At the PBE level, cubic Zr2CO (space group Fd-3m) shows a density of states within about 0.4 eV of the Fermi energy of 0.287 states/eV per atom and a total energy with respect to the R-3m-ordered phase of -3.406 meV per atom.
According to PBEsol, rhombohedral B2NP (space group R3m) has a V/N of 8.7 A^3/atom.
According to optB88-vdW, Mg5ZnO6 (space group Cmmm) has a hole effective mass (harmonic mean over directions) of 0.856 m₀.
At the HSE06 level, rhombohedral Bi2Te3 (space group R-3m) shows a calculated band gap of 0.57 eV. In the lab, Bi2Te3 (R-3m) shows a band gap of 0.13 eV (trigonal).
At the WC level, orthorhombic Ni3PtFe2Mn2 (space group Amm2) shows a magnetic moment of 1.77 Bohr magnetons per atom.
According to PBE, BN (space group F-43m) (-2.4% biaxial strain in the (001) plane) has a V/N of 5.7 A^3/atom. As measured, unstrained BN (F-43m) has a volume of 5.91 Å³/atom (diffraction).
At the SevenNet-0 (machine-learned potential) level, an atomically thin sheet of CrAsSe4 (in-plane εxx = εyy = +3%) shows an E_strained − E_unstrained of 9.260 meV per atom and an avg. in-plane σ2D (tension > 0) of 1.230 N/m.
According to HSE06+D3(BJ), wurtzite GaN (space group P63mc) ((0001) biaxial strain, ε = -1%) has a calculated direct gap Eg,dir of 3.039 eV. Measurements on unstrained GaN (2H, P63mc) find a band gap of 3.44 eV (direct).
According to PBEsol, tetragonal Ti2HfPb3O9 (space group P4mm) has a V/N of 13.0 A^3/atom.
At the MACE-MPA-0 (machine-learned potential) level, monoclinic HfY2SiO7 (space group Cm) (uniaxially strained by +0.5% along [001]) shows an E_strained − E_unstrained of 0.091 meV per atom and an applied uniaxial stress (σ > 0 for tension) of 0.400 GPa.
At the PBEsol level, TiTaGeSi3 (space group C2) (at 3 GPa) shows a cell length a of 4.791 Å, a lattice parameter b of 8.262 Å, a cell parameter along the c axis of 4.923 Å, a theoretical density of 7.519 g/cm³, an average distance from each atom to its closest neighbor of 2.543 Å and a min. Ta–1NN distance of 2.577 Å.
According to SevenNet-l3i5 (machine-learned potential), cubic YTi3N (space group Pm-3m) has a V/N of 16.4 A^3/atom.